We ran DFT (PBEsol) on the As_S defect in ordered BeS0.5Se0.5 (space group No. 115) (6.25% As) and found that its calculated widest gap near the Fermi level is 1.778 eV and its calculated gap between filled and empty levels is 0.064 eV. When Se substituting for Br in RbBrCl2 (space group P63/mmc) (1 in 8) is calculated with DFT-LDA, the calculated widest gap near the Fermi level is 1.265 eV and the calculated gap between filled and empty levels is 0.000 eV. We ran r2SCAN meta-GGA on the As_Si defect (site 2 of 3) in GeSi6 (space group No. 141) (4.17% As) and found that its calculated widest gap near the Fermi level is 0.307 eV and its calculated gap between filled and empty levels is 0.000 eV. When the V_S^0 defect (site 2 of 3) in ordered WS1.5Te0.5 (space group No. 10) (24-atom cell) is calculated with DD-r2SCANH, the calculated widest gap near the Fermi level is 0.702 eV and the calculated gap between filled and empty levels is 0.702 eV. When the V_Se^0 defect in GeSeTe (space group No. 5) (36-atom cell) is calculated with PBEsol+D3, the calculated widest gap near the Fermi level is 0.563 eV and the calculated gap between filled and empty levels is 0.563 eV. We ran r2SCAN meta-GGA on Se substituting for S (5-fold site) in Na3POS3 (space group Cmc21) (16.7% Se) and found that its calculated widest gap near the Fermi level is 3.097 eV and its calculated gap between filled and empty levels is 3.097 eV. When the O_F defect in Cs2F6NaTl (space group No. 225) (4.17% O) is calculated with r2SCAN50 (remark: doubtful), the calculated widest gap near the Fermi level is 8.238 eV. We ran DFT (PBEsol) on InGa5P5As (space group Cm) and found that its calculated widest gap near the Fermi level is 0.504 eV and its calculated gap between filled and empty levels is 0.504 eV. We ran revM11 on the Cs_K defect in H3KO2 (space group No. 14) (1 in 8) and found that its calculated widest gap near the Fermi level is 11.30 eV and its calculated gap between filled and empty levels is 11.30 eV. We ran HSE06 hybrid DFT on orthorhombic lanthanum gallate and found that its calculated widest gap near the Fermi level is 5.525 eV and its calculated gap between filled and empty levels is 5.525 eV. Measurements on it find a band gap of 4.4 eV. When S substituting for O (next to 1 Nb) in ZrNbO4F (space group P2221) (1 in 16) is calculated with DD-PBE0, the calculated widest gap near the Fermi level is 3.819 eV and the calculated gap between filled and empty levels is 3.819 eV. When a neutral Se vacancy (next to 2 Bi and 1 In) in Bi2InSe4Cl (space group C2/m) (24-atom cell) is calculated with DD-RSH-CAM (remark: doubtful), the calculated widest gap near the Fermi level is 1.250 eV and the calculated gap between filled and empty levels is 1.250 eV. We ran r2SCAN meta-GGA on Pb2O3 (space group R-3) (remark: doubtful: it relaxed to a cell whose proportions differ from the given one's by over 8%) and found that its calculated widest gap near the Fermi level is 2.028 eV and its calculated gap between filled and empty levels is 2.028 eV. When the Te_Cl defect in rock salt silver chloride (12.5% Te) is calculated with GFN1-xTB (tight binding) (remark: doubtful), the calculated widest gap near the Fermi level is 1.170 eV and the calculated gap between filled and empty levels is 0.000 eV. In experiments on undoped AgCl (Fm-3m), the band gap is 3.2 eV (indirect). When Al7As4P3 (space group No. 8) is calculated with HSE06 hybrid DFT, the calculated widest gap near the Fermi level is 2.091 eV and the calculated gap between filled and empty levels is 2.091 eV. When Li substituting for Zn in MgZnO2 (space group I-42d) (under +0.75% of biaxial strain in the (001) plane, 25% Li) is calculated with r2SCANh, the calculated widest gap near the Fermi level is 3.485 eV, the calculated gap between filled and empty levels is 0.000 eV, the net spin moment of the cell is 1 μB and the largest spin moment on one atom is 0.157 μB. Measurements on MgZnO2 (alloy, P63mc) find a band gap of 4.5 eV (film).